{"compound": "DyZr2N3", "space_group": "P-3m1", "method": "optB86b-vdW+U", "remark": "doubtful: the cell isn't fully relaxed", "net magnetic moment μ [μB/atom]": 0.8}
{"compound": "Ba3Hf2S7", "space_group": "I4/mmm", "method": "revTPSS", "harmonic mean of the directional hole effective masses [m_0]": 0.797}
{"compound": "ordered Sc₀.₅In₀.₅N", "space_group": "R3̄m", "system": "biaxial ε∥ = -0.75%, (0001) plane", "method": "hybrid DFT (HSE06)", "calculated direct band gap [eV]": 2.683}
{"compound": "Bi₂O₁₁Ti₄", "space_group": "C2/m", "system": "biaxial ε∥ = -1%, (001) plane", "method": "DFT (r2SCAN)", "V/N [A^3/atom]": 12, "experimental value": "unstrained Bi2O11Ti4 (C2/m): volume = 12.24 Å³/atom (diffraction)"}
{"compound": "IrCuAl2", "space_group": "Cmme", "method": "hybrid DFT (HSE06)", "remark": "doubtful: it includes the strain energy of another functional's geometry", "ΔEf [eV/atom]": -0.8}
{"compound": "ordered W₀.₅Mo₀.₅Si", "space_group": "P6̄m2", "method": "DFT (PBEsol)", "V/N [A^3/atom]": 15}
{"compound": "Al6Si5", "space_group": "R-3c", "method": "DFT (r2SCAN)", "lowest ω_opt(Γ) (< 0 if imaginary) [1/cm]": 72.78}
{"compound": "As₃BIn₄Sb₂", "space_group": "Cm", "method": "PET-MAD-S 1.6+D3(BJ) (machine-learned potential)", "ΔEf [eV/atom]": -0.1}
{"compound": "Al₆CuPt₄Rh", "space_group": "I4/mmm", "method": "DFT (PBEsol)", "V/N [A^3/atom]": 14}
{"compound": "AgAs₄Ba₃Li₃Sr", "space_group": "Cm", "method": "DFT (PBEsol)", "B0 [GPa]": 43}
{"compound": "SrMoF6", "space_group": "P312", "system": "+0.8% biaxial strain in the (11-20) plane", "method": "PET-OMat-S (machine-learned potential)", "E(ε) − E(0) [meV per atom]": 0.237, "mean in-plane stress (negative in compression) [GPa]": 0.282}
{"compound": "Ga₂P₄SiZn", "space_group": "I4̄2m", "method": "DFT (PBEsol)", "lowest ω_opt(Γ) (< 0 if imaginary) [1/cm]": 100.3}
{"compound": "Ca₃La₂", "space_group": "R3̄m", "method": "DFT (LDA)", "remark": "doubtful: it includes the strain energy of another functional's geometry", "ΔEf [eV/atom]": 0.1}
{"compound": "ordered AlP₀.₄As₀.₄Sb₀.₂", "space_group": "R3m", "method": "DFT (r2SCAN)", "ΔEf [eV/atom]": -0.6}
{"compound": "HgSe", "space_group": "P3₂21", "system": "uniaxial strain ∥ [11̄00]: -1.5%", "method": "DFT (PBEsol)", "V/N [A^3/atom]": 25, "experimental value": "unstrained HgSe (F-43m): volume = 28.07 Å³/atom (diffraction)"}
{"compound": "GaAlB2N4", "space_group": "R3m", "system": "at 5 GPa", "method": "hybrid DFT (HSE06)", "calculated Eg [eV]": 4.0}